DFT results

Measurements on MgTe (P63mc) find a formation enthalpy of -208 kJ/mol, or -1.08 eV/atom (wurtzite (B4), 298 K).
Task: estimate the r²SCAN result for wurtzite magnesium telluride [P63mc].
Answer: energy of formation -1.1 eV/atom

In the lab, GaSe (P63/mmc) shows a band gap of 2.3 eV (film, 3 layers, 77 K, scanning tunnelling spectroscopy).
Q: What does r²SCAN give for a sheet of β-GaSe [P63/mmc] (2 layers)?
A: The calculated band gap is 2.1 eV.

Q: What does GGA-PBEsol give for the (11-20) surface of InGaN2 [P3m1] (10.1 Å film)?
A: The electron affinity is 4.7 eV.

Q: What does GGA-PBEsol give for ordered CsIn0.5Al0.5Br2Cl(100) surface [I4/mmm] (15.8 Å slab) (remark: doubtful: the cells may differ in a second way, such as a distortion that only some of them made, so their differences needn't come from the stated change)?
A: The ionization energy is 5.8 eV.

Q: What does PET-MAD-S 1.6 (machine-learned potential) give for the (001) facet of zinc tungstate (ZnWO4) [P2/c] (10.0 Å slab)?
A: The surface energy is 1.0 J/m2.

Q: What does r²SCAN give for MoP3TaW [P3m1]?
A: The density of states within about 0.4 eV of the Fermi level is 0.398 states/eV per atom.

Task: estimate the WC result for ordered Cd0.5Zn0.5S(11-20) surface [P3m1] (7.9 Å slab).
Answer: calculated band gap 2.2 eV

Task: estimate the PBE+D3(BJ) result for a neutral vacancy on the molybdenum sublattice (VMo) in MoS3SeTa [P3m1] (24-atom cell, μi = μi(pure element)).
Answer: defect formation energy 5.5 eV

In experiments on K3Sb (P63/mmc), the formation enthalpy is -45 kcal/mol (Na3Bi type, 298 K).
Task: estimate the rev-vdW-DF2 result for hexagonal potassium antimonide (remark: doubtful: it includes the strain energy of another functional's geometry).
Answer: energy of formation -0.5 eV/atom

Q: What does GGA-PBEsol give for ordered Sn0.5Ge0.5(0001) surface [R-3m] (H-terminated 14.3 Å slab)?
A: The ionization energy is 4.6 eV.

Task: estimate the HSE06@PBE result for trigonal yttrium oxysulfide(11-20) surface (5.7 Å slab).
Answer: calculated smallest direct gap 3.261 eV

Q: What does PBE+D3(BJ) give for ordered NbSSe0.5Te0.5 [P3m1] (remark: doubtful)?
A: The density of states within about 0.4 eV of the Fermi level is 0.799 states/eV per atom.

When Mg (hcp, P63/mmc) is measured, the work function is 3.86 eV ((0001) face).
Q: What does GGA-PBE give for the (0001) facet of magnesium (Mg) [R-3m] (13.1 Å slab)?
A: The work function is 3.7 eV.

Q: What does GGA-PBEsol give for PtSn4(110) surface [Ccce] (8.5 Å slab) (remark: doubtful: it includes the strain energy of another functional's geometry)?
A: The surface energy is 0.7 J/m2.

Task: estimate the GGA-PBEsol result for a neutral Si vacancy (site 1 of 2) in TaSi2 [P3212] (27-atom cell, Si-rich).
Answer: defect formation energy 2.5 eV

Q: What does optB86b-vdW give for ordered Mg0.5Zn0.5O(010) surface [Pmc21] (11.2 Å slab)?
A: The ionization energy is 5.3 eV.

Task: estimate the HSE06@PBE result for α-germanium telluride(11-20) surface [R3m] (12.7 Å slab).
Answer: ionization energy 5.0 eV

Q: What does revPBE+D3(BJ) give for As4Si3 [P-43m]?
A: The shear modulus (Hill average) is 48.81 GPa, the Young's modulus (Hill average) is 118.2 GPa, the elastic constant C11 is 113.6 GPa, the elastic constant C12 is 45.53 GPa, the elastic constant C44 is 62.12 GPa and the Poisson's ratio (Hill average) is 0.211.

Q: What does GGA-PBE give for ordered In0.5Ga0.5Sb(11-20) surface [P3m1] (9.1 Å slab)?
A: The ionization energy is 4.8 eV.

Task: estimate the GGA-PBEsol result for Al2Ga2GeO8(001) surface [C2/m] (22.9 Å slab).
Answer: surface energy 1.6 J/m2

Task: estimate the PBEsol+D3(BJ) result for the (10-10) surface of AlIn2Ga3As6 [P31m] (18.4 Å film).
Answer: calculated smallest direct gap 0.680 eV

Q: What does GGA-PBEsol give for GeMn3(111) surface [Pm-3m] (8.3 Å slab) (remark: doubtful)?
A: The density of states within about 0.2 eV of the Fermi level is 1.276 states/eV per atom and the spin polarisation near the Fermi level is 9.99 %.

Task: estimate the GGA-PBE result for MnP-type platinum monogermanide [Pnma].
Answer: density of states within about 0.2 eV of the Fermi level 0.269 states/eV per atom

Task: estimate the r²SCAN result for an ultrathin sheet of AsBiIn2 [P4mm] (2L) (remark: doubtful).
Answer: work function 4.2 eV

Q: What does MACE-MPA-0 (machine-learned potential) give for a neutral interstitial carbon atom (C_i) in tantalum (Ta) [Im-3m] (32-atom cell, μi = μi(pure element))?
A: The defect formation energy is -1.2 eV.

Task: estimate the HSEsol result for a neutral vacancy on the carbon sublattice (VC) (next to 1 Si and 3 Zr) in C2SiZr [P3m1] (periodic cell with 32 atoms).
Answer: calculated widest gap near the Fermi level 0.752 eV and calculated gap between filled and empty levels 0.197 eV

Q: What does GGA-PBEsol give for the (001) surface of scheelite-type PbWO4 [I41/a] (11.9 Å film)?
A: The mean distance to the nearest neighbour is 1.918 Å, the distance between the film's outermost nuclei is 10.64 Å and the shortest distance between two atoms is 1.760 Å.

Experiment gives Bi2Se3 (phase not stated) a band gap of 0.3 eV (bulk, approximate).
Task: estimate the HSE06@PBE result for bismuth selenide (Bi2Se3) [Pnma].
Answer: calculated band gap 1.4 eV

Task: estimate the r2SCAN+D3(BJ) result for ordered Na0.5Li0.5Ta0.75Nb0.25O3 [R3].
Answer: energy of formation -2.9 eV/atom

Task: estimate the GGA-PBEsol result for ilmenite lithium niobate(0001) surface (9.4 Å slab).
Answer: mean distance to the nearest neighbour 1.915 Å, distance between the film's outermost nuclei 7.704 Å and shortest distance between two atoms 1.882 Å

Q: What does EAM (force field) give for Ag3Au(11-20) surface [R-3m] (4.3 Å slab)?
A: The surface energy is 1.1 J/m2.

Q: What does r²SCAN give for an ultrathin sheet of SSe10Sn6Te (remark: doubtful)?
A: The electron affinity is 5.3 eV.